DFT results

PBEsol predicts that PbPt3S4 in Pmmm, no. 47 (remark: doubtful: it includes the strain energy of another functional's geometry) has an energy of formation of -0.33 eV/atom. PET-MAD-S 1.6 (machine-learned potential) gives NbPF in P-6m2, no. 187 (remark: doubtful: it includes the strain energy of another functional's geometry) an energy of formation of -1.16 eV/atom. AM05 predicts that Hg2TeS in P-4m2, no. 115 has an energy of formation of -0.26 eV/atom. PBEsol predicts that Co2Pd3Si10 in I4/mmm, no. 139 has an energy of formation of -0.41 eV/atom. AM05 gives FePt3 in P4/mmm, no. 123 an energy of formation of -0.20 eV/atom. In the lab, FePt3 (Pm-3m) shows a formation enthalpy of -82.78 kJ/mol (high-temperature direct synthesis calorimetry). LDA gives T2-Ta5B2Si (remark: doubtful: it includes the strain energy of another functional's geometry) an energy of formation of -0.69 eV/atom. WC predicts that NiFe in Pm-3m, no. 221 (remark: doubtful: it includes the strain energy of another functional's geometry) has an energy of formation of 0.08 eV/atom. PBEsol predicts that Ba2Zr2Hf3O12 in R-3, no. 148 has an energy of formation of -3.45 eV/atom. vdW-DF-C09 predicts that InScO3 in R3m, no. 160 (remark: doubtful: it includes the strain energy of another functional's geometry) has an energy of formation of -2.29 eV/atom. PBE predicts that Mn3Cu3HgAl5 in P4mm, no. 99 (remark: doubtful: it includes the strain energy of another functional's geometry) has an energy of formation of -0.14 eV/atom. PBEsol predicts that CaSrNb2O6 in P4/mmm, no. 123 has an energy of formation of -2.92 eV/atom. PET-OMat-S (machine-learned potential) predicts that HgTe in P3221 has an energy of formation of -0.11 eV/atom. Experiment gives HgTe (F-43m) a formation enthalpy of -7.6 kcal/mol, or -0.165 eV/atom (298 K). LDA predicts that Cu4PdNiSn2 in Pmm2, no. 25 (remark: doubtful: it includes the strain energy of another functional's geometry) has an energy of formation of -0.14 eV/atom. PBEsol predicts that PbSnF2Br2 in P4mm (remark: doubtful: it includes the strain energy of another functional's geometry) has an energy of formation of -1.64 eV/atom. PBEsol predicts that LiLaSnP2 in Pmmm, no. 47 has an energy of formation of -0.79 eV/atom. MACE-MPA-0 (machine-learned potential) predicts that SnGeSi2O8 in P321 (P321 order with 100% unlike pairs) has an energy of formation of -2.29 eV/atom. rev-vdW-DF2 gives WBiBr in P-6m2, no. 187 (remark: doubtful: it includes the strain energy of another functional's geometry) an energy of formation of 0.52 eV/atom. LDA gives SiSe2 in P21/c an energy of formation of -0.39 eV/atom. Measurements on SiSe2 (phase not stated) find a formation enthalpy of -177.6 kJ/mol (single crystal, 298.15 K, fluorine combustion calorimetry). PBE+U predicts that Na10EuCd12 in I-43m, no. 217 has an energy of formation of -0.07 eV/atom. PBE predicts that osmium monosilicide in P63/mmc, no. 194 (started as NiAs type) has an energy of formation of -0.01 eV/atom. In experiments on OsSi (P213), the formation enthalpy is -65.2 kJ/mol, or -0.338 eV/atom (298 K). rev-vdW-DF2 gives AlB3N4 in C2/m, no. 12 an energy of formation of -1.08 eV/atom. rVV10 gives KSbSTe in Pmm2, no. 25 an energy of formation of -0.48 eV/atom. PET-OMat-S+D3(BJ) (machine-learned potential) gives Al4Se3S in P3m1 an energy of formation of -0.71 eV/atom. PBE+U gives SrCa2Fe6O12 in P-6, no. 174 an energy of formation of -2.16 eV/atom.